First-principles data

Compound  Symmetry  Case  Functional  Mean atomic volume [Å³ per atom]  experiment
CoMoNi2Si4W  C2, #5  at 16 GPa  BEEF-vdW  13  -
HgS2Ti  R-3m, #166  -  PET-OMAD-S (machine-learned potential)  20  -
HfO4Si  I41/amd, #141  +0.5% biaxial strain in the (001) plane  r2SCAN-L  11  unstrained HfO4Si (I41/amd): volume 10.73 Å³/atom (diffraction)
Ga3La4Sn  Pmm2, #25  -  DFT (PBEsol)  28  -
Ag3F7Zn2  I4/mmm, #139  at 16 GPa  DFT (r2SCAN)  12  -
C7H7ClO4  P-1, #2  -  r2SCAN+D3(BJ)  10  volume 10.36 Å³/atom (120 K, diffraction)
C4H9NO4Se  Pc, #7  -  r2SCAN+D3(BJ)  10  -
C7Mo3Si4  R3m, #160  at 2.5 GPa  DFT (r2SCAN)  11  -
O3RuV  R-3, #148  -  SevenNet-0 (machine-learned potential)  11  -
CdPb3SeTe3  Cm, #8  at 6 GPa  PET-OMat-S (machine-learned potential)  29  -
Ag7Pt3  C2/m, #12  -0.75% biaxial strain in the (001) plane  DFT (r2SCAN)  16  -
F5KPb2  I4/mmm, #139  -  vdW-DF3-opt2  18  -
Cu3W  Fm-3m, #225  -2.4% biaxial strain in the (001) plane  r2SCAN-L  13  -
C4H5N3O2  P1, #1  -2% uniaxial strain along [010]  HSE06+D3  9  unstrained C4H5N3O2 (P1): volume 9.69 Å³/atom (105 K, diffraction)
TaRh2  Cmmm  +1.5% biaxial strain in the (100) plane  DFT (PBEsol)  15  -
C3Hf3N2V2  I4/mmm, #139  -  hybrid DFT (HSE06)  11  -